Zn2Mo3O8 (R3m), no spin / r2SCAN meta-GGA / volumetric mass density: 6.14 g/cm³ / E_coh per atom: 5.16 eV/atom
Cs3Mo2Cl9 (R3m) / r2SCAN+U / volumetric mass density: 3.51 g/cm³ / energy relative to competing phases: -59 meV per atom
MoP2O8 (C2), element: Li / r2SCAN+U / average Li binding energy at interstitial sites: 2.86 eV/atom / V_avg for Li intercalation: 2.86 V / volume expansion upon Li insertion: 4.0 % / lithium atoms accommodated per host formula unit: 1 / ΔE vs. competing phases (Li-filled host): 138 meV per atom
NaV2Se4 (P21/m) / r2SCAN meta-GGA / formation energy per atom: -1.03 eV/atom
Rh3Ge (Pm-3m) / r2SCAN meta-GGA / bulk modulus B0: 241 GPa
Mn2Se2S (R-3m) / r2SCAN meta-GGA / formation energy per atom: -0.79 eV/atom
AlPO4 (Cmcm) / GW (G0W0@r2SCAN) / theoretical bandgap: 8.99 eV [experiment: AlPO4 (phase not stated): optical gap 8.1 eV]
RbLiHg2Br6 (P1) / r2SCAN+rVV10 / volumetric mass density: 5.22 g/cm³ / E_coh per atom: 2.34 eV/atom
Tl2BaI4 (Cmmm) / r2SCAN meta-GGA / volumetric mass density: 4.96 g/cm³ / energy relative to competing phases: 28 meV per atom / E_coh per atom: 2.90 eV/atom
Ca2FeO3Br (I4mm) / r2SCAN+rVV10 / theoretical bandgap: 2.11 eV
Sr2CuMnO3S (P4/nmm) / r2SCAN meta-GGA (remark: the magnetic order is undecided) / maximum local magnetic moment: 3.23 μ_B / net magnetization: 0.40 T / magnitude of the spin polarization at the Fermi level: 81 % / lowest energy among non-FM spin configurations, referenced to FM: 1 meV per magnetic atom [experiment: ordered moment 2.83 μB (for Mn, neutron powder diffraction)]
Rb2AgIrBr6 (Fm-3m) / r2SCAN+rVV10 / theoretical bandgap: 0.64 eV